Simulation summary

Crystal, Symmetry, System, Method, Remark, Result, observed
EuBi2O4Cl, #123, -, MACE-MPA-0 (machine-learned potential), -, cell volume per atom 17.8 Å3/atom, volume = 16.82 Å³/atom (diffraction)
marcasite-type RuSb2, Pnnm, -, DFT-PBE, -, Voigt–Reuss–Hill shear modulus 77.84 GPa; Young's modulus E in the Hill approximation 190.8 GPa; polycrystalline Poisson's ratio ν (Hill average) 0.226; polycrystalline P-wave velocity 5.018 km/s; polycrystalline transverse sound velocity 2.986 km/s; θ_D^el 352.1 K, "Debye temperature = 359 K (single crystal, calorimetric, specific heat)"
HfSnS4, R-3m, -, DFT-PBE, -, cell volume per atom 22.3 Å3/atom, -
Na2MnCoAs2, P-4m2, -, DFT-PBEsol, doubtful, DOS near E_F (about ±0.2 eV) 0.661 states/eV per atom; near-E_F spin polarization -5.40 %; maximum spin magnetic moment on a single atom 2.344 μ_B, -
MoSSe, -, "2D sheet, uniaxial strain of +1.5% in the sheet plane, transverse to the shortest primitive vector, no Poisson relaxation", DFT-PBE, doubtful, IP 5.95 eV, -
Cd2NiH4, #65, -, DFT-r2SCAN, -, heat of formation 0.14 eV per atom, -
Ti2N2O, Cmc21, -, DFT (LDA), doubtful, hole effective mass (harmonic mean over directions) 1.722 m₀, -
SbBP2, #156, -, PET-MAD-S 1.6 (machine-learned potential), -, elastic tensor component C11 174.6 GPa; elastic tensor component C12 71.96 GPa; elastic tensor component C13 6.81 GPa; elastic tensor component C33 57.92 GPa; elastic tensor component C44 -3.82 GPa, -
NbMoO5, #38, under biaxial strain of +2.4% in the (001) plane, DFT-PBEsol, -, lattice parameter along the a axis 3.886 Å; lattice parameter b 3.923 Å; c lattice constant 12.61 Å; calculated density 4.647 g/cc; average nearest-neighbor distance 1.926 Å; minimum first-shell coordination distance d_min of Nb 1.843 Å, -
Ga6PAs5, #156, "+2.4% biaxial strain in (10-10), no Poisson relaxation", DFT-r2SCAN, -, hole effective mass (harmonic mean over directions) 0.117 m₀; strain energy per atom 13.70 meV per atom; average in-plane stress (σ_xx + σ_yy)/2 (tensile > 0) 4.014 GPa, -
MnN (manganese mononitride), #225, -, MACE-MPA-0 (machine-learned potential), not the ground state, bulk modulus 98 GPa, "MnN (I4/mmm): bulk modulus = 173 GPa (powder, X-ray diffraction in a diamond anvil cell)"
ordered Hg0.5Mg0.5Se0.5Te0.5, #160, -, PET-MAD-S 1.6+D3(BJ) (machine-learned potential), without LO-TO splitting, highest-frequency Γ mode without LO–TO splitting 255 1/cm, -
CrTiCN, #160, "+2% biaxial strain in (0001), no Poisson relaxation", PET-OMat-S (machine-learned potential), not the ground state, strain energy per atom 14.27 meV per atom; average in-plane stress (σ_xx + σ_yy)/2 (tensile > 0) 12.10 GPa, -
K4FeO3, #12, -, PBE+U, -, heat of formation -1.43 eV per atom, -
L12 Fe3Pt, #221, -, BLYP, -, DOS near E_F (about ±0.2 eV) 1.076 states/eV per atom; average Fermi velocity 3.273 10⁵ m/s; near-E_F spin polarization -51.01 %; maximum spin magnetic moment on a single atom 2.659 μ_B, "ordered moment = 2.7 μB (ordered fcc, for Fe)"
TaHf2N3, #187, -, DFT-PBEsol, -, heat of formation -1.47 eV per atom, -
Ag2La2Si3O10, #139, -, DFT-r2SCAN, -, calculated density 6.516 g/cc; average nearest-neighbor distance 1.910 Å; lattice parameter along the a axis 3.514 Å; c lattice constant 30.46 Å; avg. NN distance at the Ag site (5 neighbors) 2.532 Å, -
MAX-phase Ti2AlN, -, under biaxial strain of -0.5% in the (10-10) plane, DFT-PBEsol, -, DOS near E_F (about ±0.2 eV) 0.458 states/eV per atom; strain energy per atom 0.719 meV per atom; average in-plane stress (σ_xx + σ_yy)/2 (tensile > 0) -1.866 GPa, -
thortveitite-type indium disilicate, -, under biaxial strain of -1% in the (001) plane, DFT-PBEsol, -, electron effective mass 0.35 m₀, -
Ag2CuSn, #187, at p = 12 GPa, PBEsol+D3+SOC, -, DOS near E_F (about ±0.2 eV) 0.309 states/eV per atom, -
NbV2MoO6, R3, -, SCAN, doubtful: it includes the strain energy of another functional's geometry, heat of formation -2.45 eV per atom, -
cubic perovskite GeTiO3, -, -, WC, -, electron effective mass 0.28 m₀, -
ordered In0.75Ga0.25N, #156, -, SevenNet-0 (machine-learned potential), -, lowest zone-center optical phonon frequency (negative if imaginary) 60.05 1/cm, -
InTe (indium monotelluride), -, "2D sheet, cell parameters taken from InSe", DFT (LDA), -, conduction band minimum below the vacuum level 3.85 eV, -